Task: estimate the PBE result for RhHgPb4 (I422).
Answer: calculated electronic band gap 0.0 eV

Q: What does PBE give for AlBN2 (P3m1) (at 4 GPa)?
A: The effective mass of electrons is 0.50 m_e.

Task: estimate the PET-MAD-S 1.6+D3(BJ) (machine-learned potential) result for ordered In0.4Ga0.6P (C2).
Answer: Debye temperature from elastic constants 362.4 K

Q: What does LDA give for cubic WO3 (remark: without LO-TO splitting)?
A: The maximum zone-center phonon frequency (no LO-TO splitting) is 605 cm⁻¹.

Task: estimate the SevenNet-l3i5 (machine-learned potential) result for In6P3As2Sb (P-4m2) (remark: without LO-TO splitting).
Answer: maximum zone-center phonon frequency (no LO-TO splitting) 318 cm⁻¹

Q: What does PBE give for GaInCu2O4 (P-3m1)?
A: The enthalpy of formation is -1.1 eV atom⁻¹.

Experiment gives MgF2 (P42/mnm) a band gap of 12.4 eV (reflectance).
Task: estimate the GW (G0W0@PBE) result for fluorite MgF2 (Fm-3m).
Answer: calculated min. direct gap 10.71 eV

Q: What does MACE-MPA-0 (machine-learned potential) give for MnCoY2O6 (P-6m2)?
A: The elastic stiffness c44 is 88.95 GPa.

Q: What does r2SCAN give for Co2NiCu (Cm) (remark: doubtful: it includes the strain energy of another functional's geometry)?
A: The enthalpy of formation is 0.1 eV atom⁻¹.

Q: What does PET-OMAD-S (machine-learned potential) give for Sn4Ge7Si (P3m1) (-0.8% biaxial strain in the (0001) plane)?
A: The strain energy per atom is 1.089 meV per atom and the mean in-plane stress (negative in compression) is -0.825 GPa.

Q: What does PBE+D3 give for ordered InP0.5As0.5 (R3m)?
A: The energy difference ΔE with respect to the Pca21 phase is -91.24 meV per atom.

Task: estimate the r2SCAN result for NbW2RuO8 (Cmmm) (at 12 GPa) (remark: doubtful).
Answer: density of electronic states g(E) within roughly 0.4 eV on either side of the Fermi level 0.300 states/eV per atom